- Cs1 H2 K4 Rb1 Te2 [#139]: DFT (PBEsol) (remark: without LO-TO splitting) highest zone-center phonon 861 cm-1
- As2 In5 P2 Sb1 [#119]: DFT (PBEsol) (remark: without LO-TO splitting) highest zone-center phonon 302 cm-1
- Au1 Bi1 Ca2 [#225]: DFT (PBEsol) (remark: without LO-TO splitting) highest zone-center phonon 174 cm-1
- Ca2 Cd1 Te5 Zn2 [#119]: PET-MAD-S 1.6 (machine-learned potential) (remark: without LO-TO splitting) highest zone-center phonon 253 cm-1
- Sr2AuAs [Fm-3m]: MACE-MPA-0 (machine-learned potential) (remark: without LO-TO splitting) highest zone-center phonon 120 cm-1
- Rh1 W2 [#227]: rev-vdW-DF2 (remark: without LO-TO splitting) highest zone-center phonon 243 cm-1
- Cu1 Hf1 Mo1 [#129]: HSE06 hybrid DFT (remark: without LO-TO splitting) highest zone-center phonon 293 cm-1
- Ga3BP4 [P-4m2], +2.25% biaxial strain in the (001) plane, other dimensions held: MACE-MPA-0+D3(BJ) (machine-learned potential) (remark: without LO-TO splitting) highest zone-center phonon 500 cm-1
- FeV [Pm-3m], -1% biaxial strain in the (001) plane: DFT-LDA (remark: without LO-TO splitting) highest zone-center phonon 198 cm-1
- S4 Te2 Zr3 [#164], under 3 GPa pressure: r2SCAN+rVV10 (remark: without LO-TO splitting) highest zone-center phonon 335 cm-1
- Al1 In3 Sb4 [#6]: r2SCAN meta-GGA (remark: without LO-TO splitting) highest zone-center phonon 298 cm-1
- In3 Pd2 Rh1 [#164]: r2SCAN meta-GGA (remark: without LO-TO splitting) highest zone-center phonon 163 cm-1
- CaZn2O3 [P31m]: DFT (PBEsol) (remark: without LO-TO splitting) highest zone-center phonon 568 cm-1
- K1 Mg4 Sb3 [#166]: r2SCAN meta-GGA (remark: without LO-TO splitting) highest zone-center phonon 311 cm-1
- strontium hexafluoroplumbate(IV) [#149]: DFT (PBEsol) (remark: without LO-TO splitting) highest zone-center phonon 520 cm-1
- C2 Li1 S2 [#12]: r2SCAN+D3(BJ) (remark: without LO-TO splitting) highest zone-center phonon 1479 cm-1
- Al1 Mo5 Nb1 Pt1 [#25]: PET-MAD-S 1.6 (machine-learned potential) (remark: without LO-TO splitting) highest zone-center phonon 331 cm-1
- Al2 Cu1 Ni1 [#8]: SevenNet-0 (machine-learned potential) (remark: without LO-TO splitting) highest zone-center phonon 321 cm-1
- L12 VPd3, ε_biax = +2.4% in the (111) plane: HSE06 hybrid DFT (remark: not the ground state; without LO-TO splitting) highest zone-center phonon 196 cm-1
- Al4 As2 In1 N3 [#160]: DFT (PBEsol) (remark: without LO-TO splitting) highest zone-center phonon 700 cm-1
- RbCsIn2Se4 [P-6m2]: DFT (PBEsol) (remark: without LO-TO splitting) highest zone-center phonon 203 cm-1
- Cs1 I1 O6 Ti1 [#149], ε_biax = -1% in the (0001) plane: r2SCAN meta-GGA (remark: without LO-TO splitting) highest zone-center phonon 701 cm-1
- PtAlF6 [C2/m]: r2SCAN+rVV10 (remark: without LO-TO splitting) highest zone-center phonon 668 cm-1
- Ni1 Ru2 W1 [#139]: HSE06 hybrid DFT (remark: without LO-TO splitting) highest zone-center phonon 234 cm-1
- Br2 Nb1 Te2 [#2]: r2SCAN+D3(BJ) (remark: without LO-TO splitting) highest zone-center phonon 267 cm-1
- As1 Be1 Na1 [#187]: PET-OMAD-S (machine-learned potential) (remark: without LO-TO splitting) highest zone-center phonon 575 cm-1
- Mg1 Ni1 P1 [#187]: SevenNet-0 (machine-learned potential) (remark: without LO-TO splitting) highest zone-center phonon 368 cm-1
- LaRh2In2B [P4/mmm], on the lattice of LaCo2In2B: HSE06 hybrid DFT (remark: without LO-TO splitting) highest zone-center phonon 472 cm-1
- Co2 Hf1 Si2 [#139], ε_biax = +2% in the (110) plane: HSE06 hybrid DFT (remark: without LO-TO splitting) highest zone-center phonon 493 cm-1
- BeCd3S2Se2 [R3m], +0.5% biaxial strain in the (10-10) plane: r2SCAN meta-GGA (remark: without LO-TO splitting) highest zone-center phonon 588 cm-1
- orthorhombic silicon(IV) selenide [#72]: r2SCAN+D3(BJ) (remark: without LO-TO splitting) highest zone-center phonon 508 cm-1 [lab value: highest zone-centre phonon 515 cm⁻¹ (bulk chain structure of edge-sharing tetrahedra, Raman)]
- Bi1 Cu1 O1 Te1 [#129], uniaxial [100] strain of +1.5%: PET-MAD-S 1.6 (machine-learned potential) (remark: without LO-TO splitting) highest zone-center phonon 378 cm-1